Computed values

crystal	space group	case	experiment	functional	remark	formation enthalpy [eV/atom]
D022 TiAl3	-	-	formation enthalpy -34 kcal/mol	GGA-PBE	-	-0.40
Co8GeSi7	R3	-	-	rSCAN	doubtful: it includes the strain energy of another functional's geometry	-0.44
trigonal LaAlO3	P3m1	-	LaAlO3 (perovskite, R-3c): formation enthalpy -1801.6 kJ/mol (298 K)	MACE-MPA-0+D3(BJ) (machine-learned potential)	-	-2.98
trigonal CoZn4O5	P3m1	-	-	GGA-PBEsol	-	-1.21
orthorhombic PrFeGe4	Pmma	-	-	GGA-PBE	-	-0.26
Hg3Zn	I4/mmm	-	-	GGA-PBEsol	-	0.09
GeSb2S4	R3m	-	-	rev-vdW-DF2	-	-0.33
cubic Laves phase CaPd2	-	-	-	r²SCAN	-	-0.72
cubic Cd2ZrSiO6	Fm-3m	-	-	GGA-PBEsol	-	-2.14
MgZnCl4	P2/m	-	-	MACE-MPA-0+D3(BJ) (machine-learned potential)	-	-1.68
orthorhombic CuPS2	Pnma	-	-	MACE-MPA-0 (machine-learned potential)	doubtful: it includes the strain energy of another functional's geometry	-0.10
hexagonal CdSc2SnO6	P-6m2	-	-	MACE-MPA-0 (machine-learned potential)	-	-2.33
rhombohedral BaAl2HfO6	R32	-	-	GGA-PBE	-	-2.84
Cd2ZnSeTe2	Imm2	-	-	LDA	-	-0.42
rhombohedral LaY2ScO6	R3	-	-	GGA-PBE	-	-3.49
tetragonal ordered Ge0.9Si0.1	I-4m2	-	-	GGA-PBE	-	0.01
tetragonal Ta2W3CN4	I4/mmm	-	-	r²SCAN	doubtful: it includes the strain energy of another functional's geometry	-0.41
orthorhombic HfV2O6	C222	spin-polarized, FM	-	GGA-PBE	-	-2.65
orthorhombic Rh3MnO6	Cmmm	-	-	PBE+U	-	-1.37
monoclinic ZrPtSe2Te2	P2/m	-	-	GGA-PBEsol	doubtful: it includes the strain energy of another functional's geometry	-0.64
K2NaCrF6	Fm-3m	-	-	GGA-PBE	-	-2.84
hexagonal Hf3Cu4As2	P-62m	-	-	LDA	-	-0.53
monoclinic ordered HgS0.5Te0.5	Cm	-	-	GGA-PBE	-	-0.11
monoclinic Ba3SrNi2O6	Cc	-	-	PBE+U	-	-2.34
BaTeSe	Fmmm	-	-	GGA-PBEsol	-	-1.24
trigonal V2Ti2S7Se	P3m1	-	-	PET-OMat-S (machine-learned potential)	doubtful: it includes the strain energy of another functional's geometry	-1.02
In5NP3As	Imm2	-	-	r²SCAN+D3(BJ)	-	-0.23
cubic Ba2AlTaO6	Fm-3m	starting from the Fm-3m structure	-	MACE-MPA-0 (machine-learned potential)	-	-3.14
In2GaSbAs2	Imm2	-	-	GGA-PBE	-	-0.22
orthorhombic Nd3Ni2Si3	Cmcm	-	-	GGA-PBE	-	-0.70
La2PbSnO6	P4/mmm	-	-	MACE-MPA-0 (machine-learned potential)	-	-1.99
orthorhombic MgTi2O5	Pmmn	-	MgTi2O5 (Cmcm): formation enthalpy -2509 kJ/mol (298 K, NIST-JANAF thermochemical tables)	AM05	-	-3.02